Calculations on the Sc_Ta defect in TaMo (space group Cmmm) (1 in 16) with r2SCAN yield a density of states within about 0.4 eV of the Fermi energy of 0.744 states/eV per atom.
Calculations on ordered Ga0.5Al0.5P (space group P-4m2) with PBEsol yield a lattice parameter a of 3.858 Å, a c of 5.453 Å, a mass density of 3.246 g/cm³, an average nearest-neighbor distance of 2.361 Å and a mean P–neighbor distance (4 nearest neighbors) of 2.362 Å.
Calculations on WMoSTe3 (space group C2/m) with rVV10 (remark: doubtful) yield a conduction-band effective mass of 0.59 m_0.
With CHGNet 0.3.0 (machine-learned potential), we obtain for AlB2N3 (space group Cc) a volume per atom of 9.2 A^3/atom.
With r2SCAN+rVV10, we obtain for the S_Se defect (site 2 of 4) in NbW3Se8 (space group P-6m2) (1 in 24) a substitution energy E_sub of -0.50 eV.
Calculations on ScAlN2 (space group P4/mmm) with PET-OMAD-S+D3(BJ) (machine-learned potential) yield a Debye temperature from elastic constants of 1031 K.
With r2SCAN, we obtain for the (010) facet of Ta2NbN3 (space group Imm2) (9.0 Å film) (remark: doubtful: it includes the strain energy of another functional's geometry) an E_surf of 3.35 J/m².
With PBEsol, we obtain for the V_Bi⁰ defect (next to 2 Se and 4 Te) in a sheet of ordered Bi2Se0.5Te2.5 (20-atom cell, from the pure elements) (remark: doubtful: the cell, or its vacuum, may be too small for this result) an E_f of 2.14 eV.
With PBEsol, we obtain for the (10-10) surface of Mo3CrN4 (space group P-3m1) (7.3 Å film) (remark: doubtful) a density of states within about 0.2 eV of the Fermi energy of 0.710 states/eV per atom.
Calculations on a sheet of Ge3H (with F for the outermost H) with LDA yield an ionization energy of 7.23 eV.
Calculations on ordered InP0.5Sb0.5 (space group P-4m2) with PBE yield a formation energy of -0.13 eV atom⁻¹.
With WC, we obtain for a neutral O vacancy (site 2 of 2) in YInO3 (space group R32) (30-atom cell) a calculated widest band gap in the vicinity of the Fermi level of 1.202 eV and a calculated E_LUMO − E_HOMO of 1.202 eV. Experiment gives undoped YInO3 (P63cm) a band gap of 3.8 eV (powder, diffuse reflectance edge).